Computed values

At the DFT (PBEsol) level, the (11-20) surface of CaHgF2I2 [R-3m] (3.9 Å film) shows a calculated E_g of 2.7 eV.
At the PBE+D3(BJ) level, SnGeSeS3 [#6] shows an average distance between Se and its 3 nearest neighbours of 2.595 Å and an average distance between S and its 3 nearest neighbours of 2.519 Å.
At the HSE03 level, a two-dimensional crystal of SnSSe [#156] (3 ML) shows a calculated E_g (direct) of 1.695 eV.
According to PBE+D3(BJ), the neutral point defect O_i in Be3CS [#156] ((0001) biaxial strain ε = -1.2% (indexed on the ordered crystal's axes), 35 atoms per cell, elemental reference states) has an energy of formation of -1.5 eV.
At the DFT (PBE) level, the neutral point defect H_i in SnSi5C6 [#157] (simulation box of 36 atoms) shows a largest host-atom relaxation distance of 0.505 Å.
At the SevenNet-0 (machine-learned potential) level, the (110) surface of KBiS2 [P4/mmm] (8.9 Å film) shows a surface formation energy of 0.0 J/m2.
According to DFT (PBEsol), lutetium oxyfluoride (0001) [#166] (slab thickness = 18.6 Å) has an E_vac − E_CBM of 2.0 eV.
At the RPBE+D3 level, AlIn2P2As [#156] shows a calculated max. energy gap near E_F of 0.585 eV and a calculated ε(lowest unoccupied) − ε(highest occupied) of 0.585 eV.
At the MACE-MPA-0 (machine-learned potential) level, the neutral point defect Si_i in CaF2-type cobalt disilicide (in the cobalt-rich limit, using a cell of 48 atoms) shows an energy of formation of 3.5 eV.
At the DFT (PBEsol) level, ZnCdO2 (11-20) [#156] (slab thickness = 10.1 Å) shows a calculated E_g of 0.7 eV.
At the PET-OMat-S (machine-learned potential) level, Si3Ge [P-4m2] shows an arithmetic mean of the Voigt and Reuss shear moduli of 57.39 GPa, an isotropic Young's modulus in the Voigt–Reuss–Hill (VRH) scheme of 138.9 GPa, a C11 of 164.7 GPa, a C12 of 24.38 GPa, a C13 of 51.02 GPa and a C33 of 136.9 GPa.
According to r2SCAN meta-GGA, Mn substituting for W in WMoSi4 [Imma] (25% Mn) has a density of states within about 0.4 eV of the Fermi energy of 0.149 states/eV per atom.
According to DFT (PBEsol), the (010) surface of Ag2CuSn [P21/m] (9.1 Å film) has a surface formation energy of 0.8 J/m2.
At the r²SCAN+SOC level, Nb2CSb MAX phase (11-20) [#194] (slab thickness = 8.3 Å) shows a calculated E_g of 0.0 eV.
At the r2SCAN meta-GGA level, the point defect F_O in rutile vanadium dioxide (doped with 12.5% fluorine) shows a density of states within about 0.4 eV of the Fermi energy of 0.357 states/eV per atom, a spin polarization near the Fermi level of 99.91 %, a net μ_spin per cell of 5 μB and a largest on-site spin moment of 1.150 μB.
At the PW91 level, wolframite-type zinc tungstate (001) (slab thickness = 10.0 Å) (remark: doubtful: it includes the strain energy of another functional's geometry) shows a surface formation energy of 1.0 J/m2.
At the DFT-LDA level, the point defect Te_Sb (site 1 of 2) in In3As2Sb [#6] (1-in-4 replacement) (remark: doubtful: it includes the strain energy of another functional's geometry) shows an energy of substitution of -0.1 eV.
According to PET-OMat-S (machine-learned potential), KO3Br (11-20) [#160] (slab thickness = 8.9 Å) has a surface formation energy of 0.1 J/m2.
At the DFT (PBEsol) level, the point defect Sb_Si in SnZnSi2O7 [#5] (1-in-6 replacement) shows a lattice constant a of 6.647 Å, a lattice parameter b of 8.312 Å, a c lattice constant of 4.823 Å, an average distance from the impurity site to the 4 nearest atoms of 1.996 Å and an atomic volume change ΔΩ/Ω_0 of 3.683 %.
According to r2SCAN meta-GGA, Ni substituting for Li in NaLiTaNbO6 [R3] (1 in 4) (remark: doubtful: the moment doesn't fit the electron count, so bands are partly filled on this k-mesh) has a net μ_spin per cell of 1.593 μB and a largest on-site spin moment of 1.519 μB.
According to DFT (PBEsol), the point defect Al_Zn (site 2 of 3) in 6H-zinc sulphide [#186] (1-in-18 replacement) has a calculated max. energy gap near E_F of 1.909 eV and a calculated ε(lowest unoccupied) − ε(highest occupied) of 0.000 eV. Measurements on undoped ZnS (6H, P63mc) find a band gap of 3.84 eV.
According to HSE06@PBE, wurtzite silicon carbide (11-20) (H-capped slab of thickness 7.7 Å) has a calculated E_g of 4.0 eV. Experimentally, bulk SiC (P63mc) has a band gap of 3.33 eV (optical).
At the DFT (PBEsol) level, ZnCoMg2O4 [#25] shows a lattice constant a of 2.948 Å, a lattice parameter b of 2.989 Å and a c lattice constant of 8.495 Å.
According to DFT (PBE), a two-dimensional crystal of PtSnS4 [#12] (1 monolayer) has an ionization energy of 6.3 eV.
At the DFT (PBE) level, Zn2SrAs2 (11-20) [#164] (slab thickness = 8.5 Å) shows an ionization energy of 3.9 eV.
At the DFT (PBE) level, Sn2PbCd3S6 [#6] shows a crystallographic density D_x of 5.732 g/cm³, an average nearest-neighbor distance ⟨d_NN⟩ of 2.738 Å, a lattice constant a of 7.040 Å, a lattice parameter b of 4.040 Å, a c lattice constant of 9.923 Å and a lattice angle β of the conventional cell of 90.13 °.
At the rev-vdW-DF2 level, TiPdSi2 [P21/m] shows a density of states within about 0.2 eV of the Fermi energy of 0.334 states/eV per atom.
According to DFT (PBE), ReMoS3Se [#6] has a density of states within about 0.2 eV of the Fermi energy of 0.459 states/eV per atom.
At the DFT (PBE) level, CoFe3B2 (110) [#42] (slab thickness = 5.4 Å) shows a magnetic moment of 1.3 μ_B/atom.
At the TPSS level, the point defect Hg_In (site 3 of 3) in GaIn3S6 [#146] (1-in-9 replacement) shows a calculated max. energy gap near E_F of 0.546 eV and a calculated ε(lowest unoccupied) − ε(highest occupied) of 0.000 eV.
At the PBE+D3 level, a two-dimensional crystal of HgCdCl4 [#12] (1 monolayer) shows a calculated E_g of 2.8 eV.
According to HSE06 hybrid DFT, a sheet of In3GaSe4 (remark: doubtful) has an ionization energy of 6.5 eV.